ZnSiN2 (P3m1) / PBE+D3(BJ) / mean electron effective mass 0.29 m_e
VMoC (I-4m2) / GGA-PBE / density of states within about 0.2 eV of the Fermi level 0.707 states/eV per atom
ZnMg2N2 (P-3m1) / MS2 / volume 11.2 Å³/atom
rock-salt CaS (Fm-3m), -2% uniaxial strain along [001] / GGA-PBEsol / density 2.721 g/cm³ / mean distance to the nearest neighbour 2.759 Å / shortest distance from Ca to its first shell of neighbours 2.759 Å / longest distance from Ca to its first shell of neighbours 2.824 Å / mean transverse strain 0.294 %; vs observed: unstrained CaS (Fm-3m): density = 2.61 g/cm³
L12 ScAl3 (Pm-3m), on the lattice of ScGa3 / WC (remark: doubtful) / mean Fermi velocity 7.352 10⁵ m/s
rock-salt RbI (Fm-3m) / GGA-PBEsol / lattice constant a 7.301 Å / density 3.625 g/cm³ / mean distance to the nearest neighbour 3.650 Å / mean distance from Rb to its 6 nearest neighbours 3.650 Å; vs observed: a = 7.34 Å (rock-salt, 298 K, powder X-ray diffraction), density = 3.564 g/cm³ (NaCl structure, 298 K, X-ray density, X-ray diffraction)
3C-SiC (F-43m) / mBJ / mean electron effective mass 0.32 m_e; vs observed: electron mass = 0.31 m_e (zincblende)
YAlN2 (P3m1), +1.5% biaxial strain in the (0001) plane / PBEsol on HSE06 bands+SOC / electron mobility at 300 K (mean over directions) 336.5 cm²/(V s) / electron mobility at 300 K (in the strained plane, on average) 386.4 cm²/(V s) / electron mobility at 300 K (normal to the strained plane) 236.8 cm²/(V s)
ScAl2N3 (I-4m2), -0.5% uniaxial strain along [110] / GGA-PBEsol / bulk modulus 180 GPa
KS3Br (R3m) / GGA-PBEsol (remark: doubtful) / hole mass (harmonic mean over directions) 3.355 m_e
L12 AgPt3 (Pm-3m) / GGA-PBEsol (remark: doubtful) / energy of mixing from Pt and Ag in the Fm-3m structure 33.43 meV/atom
ZrVSi2 (P4/mmm) / LDA / formation energy -0.25 eV/atom
AlBNSb (R3m) / PET-OMAD-S (machine-learned potential) / shear modulus (Hill average) 68.08 GPa / Young's modulus (Hill average) 172.4 GPa / elastic constant C11 250.2 GPa / elastic constant C12 76.94 GPa / elastic constant C13 46.55 GPa / elastic constant C33 264.3 GPa
hcp La (P63/mmc), -1.5% biaxial strain parallel to (10-10) / GGA-PBE / density of states within about 0.2 eV of the Fermi level 1.883 states/eV per atom
Ga4P3As (P-4m2) / HSE06@PBE / theoretical band gap 2.05 eV; vs observed: GaP0.75As0.25 (alloy, F-43m): band gap = 2.12 eV (300 K, indirect, single-crystal epitaxial film, optical measurement)
graphite (C) (P63/mmc), +2.4% biaxial strain in the (0001) plane / rev-vdW-DF2 / volume 9.1 Å³/atom; vs observed: unstrained C (P63/mmc): volume = 8.82 Å³/atom (diffraction)
B3 BeSe, -0.75% biaxial strain parallel to (001) / GGA-PBEsol / Poisson's ratio (Hill average) 0.231 / longitudinal speed of sound in a polycrystal 5.976 km/s / transverse speed of sound in a polycrystal 3.536 km/s / elastic Debye temperature 456.6 K
Nb2Si (P-3m1) / GGA-PBEsol / theoretical band gap 0.00 eV
TaMo3 (Pm-3m) / MACE-MPA-0 (machine-learned potential) / lowest optical phonon at the zone centre (negative if imaginary) 46.45 cm⁻¹
hexagonal La2O3 (P-3m1), at 4 GPa / PET-OMAD-S (machine-learned potential) (remark: doubtful: it relaxed to a cell whose proportions differ from the given one's by over 8%; without LO-TO splitting) / highest zone-center phonon frequency 401 cm-1; vs observed: La2O3 (P-3m1) at ambient pressure: highest zone-centre phonon = 408 cm⁻¹ (single crystal, Raman spectroscopy)
Nb (Im-3m) / LDA / volume 17.4 Å³/atom; vs observed: volume = 18.07 Å³/atom (diffraction)
LaAuGe (P63mc) / r²SCAN / volume 23.9 Å³/atom; vs observed: volume = 23.45 Å³/atom (diffraction)
wurtzite InN, +3% biaxial strain parallel to (0001) / GGA-PBEsol / shear modulus (Hill average) 53.79 GPa / Young's modulus (Hill average) 139.3 GPa / elastic constant C11 193.2 GPa / elastic constant C12 81.17 GPa / elastic constant C13 75.34 GPa / elastic constant C33 170.7 GPa; vs observed: InN (P63mc): C11 = 225 GPa (film, grazing-incidence inelastic x-ray scattering), C13 = 108 GPa (film, grazing-incidence inelastic x-ray scattering), C33 = 265 GPa (film, grazing-incidence inelastic x-ray scattering); unstrained InN (wurtzite, P63mc): C12 = 104 GPa (300 K)
L12 PdCu3 (Pm-3m) / WC / theoretical band gap 0.00 eV; vs observed: PdCu3 (Fm-3m): band gap = 0 eV (a metal, no gap)
BaAu2 (P6/mmm), +1% biaxial strain parallel to (10-10) / GGA-PBEsol / density of states within about 0.2 eV of the Fermi level 0.341 states/eV per atom / mean Fermi velocity 6.074 10⁵ m/s / Drude plasma energy (mean over directions) 4.233 eV / resistivity times mean free path, ρλ (mean over directions) 22.40 10⁻¹⁶ Ω m² / energy relative to the unstrained cell 0.787 meV/atom / mean in-plane stress, positive in tension 0.513 GPa
NaNCO (R3m), +2% biaxial strain parallel to (0001) / r²SCAN / hole mass (harmonic mean over directions) 2.420 m_e / energy relative to the unstrained cell 1.152 meV/atom / mean in-plane stress, positive in tension 0.844 GPa
2H delafossite AgInO2 / PET-OMAD-S (machine-learned potential) / shear modulus (Hill average) 30.21 GPa / Young's modulus (Hill average) 83.64 GPa / elastic constant C11 167.8 GPa / elastic constant C12 71.51 GPa / elastic constant C13 86.68 GPa / elastic constant C33 305.2 GPa
B2 W0.5Mo0.5 (Pm-3m) / r²SCAN / volume 15.8 Å³/atom
fcc Ir (Fm-3m) / GGA-PBEsol / electrons' mean free path at 300 K 9.127 nm
ordered Si0.5Ge0.5 (P-3m1), uniaxial [0001] strain of +2.4% / rSCAN / volume 21.8 Å³/atom
NiAl3 (R-3m) / GGA-PBEsol / lattice constant a 2.836 Å / lattice constant c 24.50 Å / density 4.076 g/cm³ / mean distance to the nearest neighbour 2.532 Å; vs observed: NiAl3 (Pnma): density = 3.957 g/cm³ (X-ray)
TiWCuAl (F-43m) / PET-MAD-S 1.6 (machine-learned potential) / longitudinal speed of sound in a polycrystal 4.666 km/s / transverse speed of sound in a polycrystal 1.914 km/s / elastic Debye temperature 263.6 K